Compound; Symmetry; Functional; Calculated band gap Eg [eV]; measured
ZrAl2O5; Cmcm; sX-LDA; 6.32; -
CdGeP2 chalcopyrite; -; HSE06 hybrid DFT; 1.67; band gap 1.72 eV
CsGeSbI6; P312; WC; 2.30; -
beta-PbF2; -; DFT (PBEsol); 4.31; band gap 5.0 eV (CaF2 type, approximate)
SrHN; Pnma; vdW-DF-cx; 1.85; -
In4Al2P3Sb3; P3m1; sX-LDA; 0.00; -
GaSc6N7; I4/mmm; DD-RSH-CAM; 1.22; -
Nb3C2; P-3m1; HSE06 hybrid DFT; 0.00; -